DFT (PBE) predicts that rhombohedral tetraaluminium tricarbide has an E_form of -0.1 eV/atom. As measured, it has a formation enthalpy of -207.28 kJ/mol (298 K).
DFT-LDA gives intermetallic Ir2Au2Ga3Al3 (Pm, #6) (+0.8% uniaxial deformation along [001]) a volume of 16 Å³/atom.
DFT (PBE) gives TiVSi4 (F222) an electronic DOS in a window of about ±0.2 eV centered on the Fermi energy of 0.323 states/eV per atom.
WC gives Zn3Cd2S4Se (R3m, #160) (at 1 GPa) a harmonic average of the effective mass of holes over crystal directions of 0.327 m₀.
HSE06@PBE predicts that rutile hafnium(IV) oxide (under biaxial strain of +1.6% in the (001) plane, other dimensions fixed) has a theoretical band gap of 5.7 eV. When unstrained HfO2 (phase not stated) is measured, the band gap is 6.0 eV.
HSE06@PBE predicts that diniobium pentoxide (I4/mmm, #139) (at 1.5 GPa) has a theoretical band gap of 2.9 eV. In experiments on Nb2O5 (phase not stated), the band gap is 3.4 eV (n-type).
r2SCAN meta-GGA predicts that a two-dimensional crystal of gallium chloride has a VBM depth below vacuum of 8.3 eV.
PET-OMAD-S (machine-learned potential) predicts that Hf2Ti2CN3 (Pmm2) (+3% biaxial strain in the (010) plane) has a ΔE vs. the undeformed cell of 32.41 meV per atom and an average of the two in-plane principal stresses (tension taken as positive) of 15.09 GPa.
DFT-LDA predicts that HfSi5N8 (Pm, #6) has a density of 4.545 g/cc, a mean nearest-neighbor separation of 1.744 Å, a lattice parameter a of 7.730 Å, a unit-cell edge length b of 2.971 Å, a c lattice constant of 7.761 Å and a β (conventional cell) of 117.9 deg.
DFT (PBEsol) predicts that Ba2FeVO6 (barium iron vanadium oxide) (Pmm2, #25) (under biaxial strain of -4.5% in the (100) plane) has a magnetization M of 0.3 μ_B/atom.
rev-vdW-DF2 predicts that Bi2SeTe2 (R3m) (remark: without LO-TO splitting) has a highest optical phonon frequency at Γ of 148 cm-1. In the lab, Bi2SeTe2 (R-3m) shows a highest zone-centre phonon of 154.7 cm⁻¹ (4 K, Raman scattering).
DFT (PBE) gives Ta3NbO10 (tantalum niobium oxide) (Pm, #6) (+1.5% [100]/[010] shear strain) a theoretical band gap of 2.1 eV.
DFT (PBEsol) predicts that Ru6ZrGe3Si3 (P-6m2, #187) (in the unit cell of ZrCo6Ge3Si3) has a mean nearest-neighbor separation of 2.374 Å and a mean distance between the ruthenium site and the 10 closest atoms of 2.446 Å.
PET-MAD-S 1.6 (machine-learned potential) predicts that PbGe2SnTe5 (P3m1, #156) (ordering with P3m1 symmetry, 10% of pairs unlike) (remark: doubtful: it includes the strain energy of another functional's geometry) has an E_form of -0.2 eV/atom.
SCAN predicts that intermetallic Ta2Ga (P6_3/mmc, #194) has an E_form of -0.2 eV/atom.
GLLB-SC predicts that β-NaFeO2-type magnesium silicon nitride (under biaxial strain of +3% in the (010) plane) has a conduction-band effective mass of 0.36 m₀.
DFT (PBE) gives YCd2Ge2 (yttrium cadmium germanide) (P-3m1, #164) (in the unit cell of YAl2Ge2) an out-of-plane (c-axis) ρλ product of 13.91 10⁻¹⁶ Ω m².
r2SCAN meta-GGA predicts that Pd2Co2SiGe (P-6m2, #187) (remark: not the ground state) has a magnetization M of 0.5 μ_B/atom.
EAM (force field) predicts that FeCo4Ni (P3m1) (+0.5% biaxial strain in the (0001) plane) has a ΔE vs. the undeformed cell of 0.577 meV per atom and an average of the two in-plane principal stresses (tension taken as positive) of 1.645 GPa.
rVV10 gives Ge4SSe3 (Pm, #6) (+3.6% uniaxial deformation along [100]) a lattice parameter a of 4.670 Å, a unit-cell edge length b of 3.837 Å, a c lattice constant of 11.05 Å, a density of 4.694 g/cc, a mean nearest-neighbor separation of 2.562 Å and a minimum distance from Se to its nearest neighbors of 2.606 Å.
DFT (PBEsol) predicts that intermetallic TiTaAl2 (Pmmm, #47) (at 3 GPa) has a lowest zone-centre optic mode frequency (negative when imaginary) of 92.95 cm-1.
r2SCAN meta-GGA gives Ge4AlInN2 (P-6m2, #187) an electronic DOS in a window of about ±0.2 eV centered on the Fermi energy of 0.268 states/eV per atom.
PBE+D3(BJ) predicts that MgSiPAs (R3m, #160) (under biaxial strain of +3% in the (0001) plane, other dimensions fixed) (remark: doubtful: the cell isn't fully relaxed) has an electronic DOS in a window of about ±0.2 eV centered on the Fermi energy of 0.319 states/eV per atom, a mean magnitude of the group velocity on the Fermi surface of 2.937 10⁵ m/s, a ΔE vs. the undeformed cell of 12.17 meV per atom and an average of the two in-plane principal stresses (tension taken as positive) of 2.855 GPa.
MACE-MPA-0 (machine-learned potential) gives brookite (titanium(IV) oxide) (under biaxial strain of +2.4% in the (001) plane) a ΔE vs. the undeformed cell of 11.72 meV per atom and an average of the two in-plane principal stresses (tension taken as positive) of 6.936 GPa.